Calculated properties

| compound | symmetry | case | theory | remark | result | measured |
|---|---|---|---|---|---|---|
| ordered Ga₀.₈Al₀.₂As | Cm | - | DFT-PBE | - | cell length a 13.51 Å; unit-cell parameter b 4.079 Å; lattice parameter c 9.975 Å; D_calc 4.726 g/cc; mean NN distance 2.491 Å; interaxial angle β in the conventional cell 119.6 degrees | - |
| Li4BiNi3O8 | R-3m | - | PBE+U | - | formation enthalpy -1.63 eV atom⁻¹ | - |
| GaBBi₂ | P3m1 | -0.8% biaxial strain parallel to (0001) | DFT-PBE | - | cell length a 4.154 Å; lattice parameter c 7.135 Å; D_calc 7.764 g/cc; mean NN distance 2.502 Å; shortest center-to-vertex distance in the Ga coordination polyhedron 2.683 Å; maximum first-shell Ga–neighbour separation r_max 2.781 Å | - |
| TiBaO₃ | Pm3̄m | at the lattice parameters of SrTiO₃ | DFT-PBEsol | doubtful | static dielectric constant κ 276.3 | unstrained TiBaO3 (cubic, Pm-3m): static permittivity 1610 (448 K, at 1 MHz) |
| NbMoCo6 | P-6m2 | - | PET-OMat-S (machine-learned potential) | - | bulk modulus 223 GPa | - |
| Cu3Al | Pmmn | - | PET-OMat-S (machine-learned potential) | - | volume per atom 12.4 A^3/atom | - |
| PbNbO3 | Pm-3m | - | SevenNet-l3i5 (machine-learned potential) | without LO-TO splitting | ω_max(Γ) 471 cm⁻¹ | - |
| CuLaOSe | P4/nmm | - | MACE-MPA-0+D3(BJ) (machine-learned potential) | - | volume per atom 17.6 A^3/atom | volume 18.19 Å³/atom (diffraction) |
| NiK₂F₆ | Fm3̄m | - | DFT-r2SCAN | - | computed E_g 2.37 eV | - |
| thortveitite-type Mg₂As₂O₇ | C2/m | +3% biaxial strain parallel to (010) | DFT-PBE | - | minimum optical phonon frequency ω_min at the Γ point (imaginary modes negative) -92.87 cm⁻¹ | - |
| GaIn₅Te₂Se₄ | P3m1 | +1.2% biaxial strain parallel to (0001) | PBE+D3(BJ) | - | perpendicular strain ε_⊥ along the (0001) normal -0.962 % | - |
| IrPd₂PtSi₄ | Pm | - | DFT-PBE | - | volume per atom 15.0 A^3/atom | - |